{"compound": "LaCo2Ge", "space_group": "R-3m, No. 166", "method": "DFT-LDA", "V/N [Å³ per atom]": 16.8}
{"compound": "ThGaSi", "space_group": "I-4m2, No. 119", "system": "neutral Si antisite on the Ga site, relative to the pure elements, supercell of 30 atoms", "method": "PET-MAD-S 1.6 (machine-learned potential)", "formation energy E_f [eV]": 0.16}
{"compound": "laurionite-type HPbOBr (100) surface", "system": "film 7.3 angstroms in thickness", "method": "DFT-LDA", "surface energy [J/m^2]": 0.46}
{"compound": "6R-tantalum disulfide", "system": "sheet, 3 layers thick", "method": "DFT (PBE)", "density of states within about 0.2 eV of the Fermi energy [states/eV per atom]": 0.503}
{"compound": "ordered TaAs1.5P0.5 (010) surface", "space_group": "Cm, No. 8", "system": "film 6.7 angstroms in thickness", "method": "revPBE", "electron work function [eV]": 4.45}
{"compound": "InCr3O4Cl4", "system": "sheet", "method": "HSE03", "remark": "doubtful", "ionization potential [eV]": 7.36}
{"compound": "ordered TiSi0.5Ge0.5 (010) surface", "space_group": "C2/m, No. 12", "system": "film 3.7 angstroms in thickness", "method": "PET-MAD-S 1.6 (machine-learned potential)", "surface energy [J/m^2]": 1.72}
{"compound": "cobalt", "system": "(0001) film, approximately 8 Å thick, with Pd on the outermost Co sites", "method": "DFT (r2SCAN)", "magnetization M [Bohr magnetons per atom]": 1.11}
{"compound": "SrCa2F6", "space_group": "P-3m1, No. 164", "method": "PET-MAD-S 1.6 (machine-learned potential)", "V/N [Å³ per atom]": 14.4}
{"compound": "ordered In0.8Ga0.2P0.6Sb0.4 (11-20) surface", "space_group": "R3m, No. 160", "system": "film 6.4 angstroms in thickness", "method": "DFT (PBE)", "electron affinity χ [eV]": 4.40}
{"compound": "ordered MoSSe0.5Te0.5", "space_group": "P3m1, No. 156", "system": "neutral Mo vacancy (next to 3 S and 3 Se), 24 atoms per supercell", "method": "r²SCAN+D3(BJ)", "average outward displacement of the defect's nearest neighbors [angstrom]": 0.003, "largest atomic shift in the host crystal [angstrom]": 0.125}
{"compound": "magnesium titanate", "system": "sheet", "method": "DFT (PBEsol)", "unit-cell parameter a [angstrom]": 5.141, "thickness d from the bottommost to the topmost atom [angstrom]": 3.007}
{"compound": "Si2C", "space_group": "Imm2", "system": "(100) surface, 6.5 Å film", "method": "DFT (PBE)", "electron affinity χ [eV]": 4.84}
{"compound": "ilmenite-type lithium niobate", "space_group": "R-3, No. 148", "observed": "volume = 11.26 Å³/atom (diffraction)", "method": "SevenNet-0+D3(BJ) (machine-learned potential)", "V/N [Å³ per atom]": 11.2}
{"compound": "bismuth oxysulfide (100) surface", "space_group": "I4/mmm, No. 139", "system": "film 3.8 angstroms in thickness", "method": "DFT (PBE)", "electron affinity χ [eV]": 3.25}
{"compound": "sodium chromate", "space_group": "Cmcm, No. 63", "system": "Ca dopant on a Na site (4-fold site), site fraction 1/12", "method": "DFT (r2SCAN)", "remark": "doubtful", "volume change per atom [%]": 0.077}
{"compound": "ordered Sn0.5Ge0.5O2 (010) surface", "space_group": "Cmmm, No. 65", "system": "film 6.6 angstroms in thickness", "method": "DFT (PBE)", "nearest-neighbor distance averaged over all atoms [angstrom]": 1.946, "z_max − z_min of the slab's atomic positions [angstrom]": 6.101, "shortest interatomic distance [angstrom]": 1.859}
{"compound": "TiW2", "space_group": "Fmmm", "system": "(100) surface, 4.7 Å film", "method": "PET-OMAD-S (machine-learned potential)", "surface energy [J/m^2]": 3.30}
{"compound": "Al2PAs", "space_group": "R3m", "system": "(11-20) surface, 11.8 Å film", "method": "vdW-DF-cx", "remark": "doubtful: it includes the strain energy of another functional's geometry", "surface energy [J/m^2]": 1.04}
{"compound": "cadmium sulphide", "system": "(11-20) film, thickness ≈ 8 Å", "method": "DFT (PBE)", "ionization potential [eV]": 6.12}
{"compound": "WMoSi4", "space_group": "C2/m", "system": "(110) surface, 8.9 Å film", "method": "DFT (PBEsol)", "nearest-neighbor distance averaged over all atoms [angstrom]": 2.541, "z_max − z_min of the slab's atomic positions [angstrom]": 7.644, "shortest interatomic distance [angstrom]": 2.512}
{"compound": "Mn2Nb2O7", "space_group": "C2/m, No. 12", "method": "r²SCAN+rVV10", "remark": "not the ground state; doubtful: it includes the strain energy of another functional's geometry", "ΔHf [eV atom⁻¹]": -2.58}
{"compound": "Bi2Sb2S3Te3", "system": "sheet", "method": "HSEsol", "theoretical width of the largest electronic gap close to EF [eV]": 1.072, "theoretical HOMO-LUMO energy gap ΔEHL [eV]": 1.072}
{"compound": "hafnium disulfide", "system": "sheet", "method": "HSE06@PBE", "ionization potential [eV]": 7.54}
{"compound": "Sn3CGe2", "space_group": "P3m1", "method": "DFT (PBE)", "density of states within about 0.4 eV of the Fermi energy [states/eV per atom]": 0.167}
{"compound": "β-gold monoselenide (010) surface", "space_group": "C2/m, No. 12", "system": "film 5.6 angstroms in thickness", "method": "DFT (r2SCAN)", "density of states within about 0.2 eV of the Fermi energy [states/eV per atom]": 0.431}
{"compound": "TaW2", "space_group": "Fmmm, No. 69", "method": "DFT (PBEsol)", "density of states within about 0.4 eV of the Fermi energy [states/eV per atom]": 0.481}
{"compound": "rammelsbergite (nickel diarsenide)", "space_group": "Pnnm, No. 58", "system": "(100) face, film 7.0 angstroms in thickness", "method": "DFT (PBEsol)", "remark": "doubtful: it includes the strain energy of another functional's geometry", "surface energy [J/m^2]": 1.51}
{"compound": "cubic zinc hexafluorozirconate", "system": "O dopant on a F site, doped with 16.7% oxygen", "method": "DFT (PBE)", "net magnetic moment of the simulation cell (spin only) [μ_B]": 1, "max. atomic spin moment ms [μ_B]": 0.748}
{"compound": "ordered Al0.5Ga0.5P0.25Sb0.75", "space_group": "Amm2, No. 38", "system": "neutral Ga antisite on the Al site (next to 2 P and 2 Sb), relative to the pure elements, supercell of 32 atoms", "method": "PET-OMat-S+D3(BJ) (machine-learned potential)", "formation energy E_f [eV]": 0.16}
{"compound": "rock salt titanium nitride (110) surface", "system": "film 4.5 angstroms in thickness", "method": "DFT (PBE)", "remark": "doubtful: it includes the strain energy of another functional's geometry", "surface energy [J/m^2]": 2.79}
{"compound": "ordered Sb2Se2.5S0.5", "space_group": "Pmn21, No. 31", "system": "sheet, 2 layers thick", "method": "LAK", "electron affinity χ [eV]": 3.95}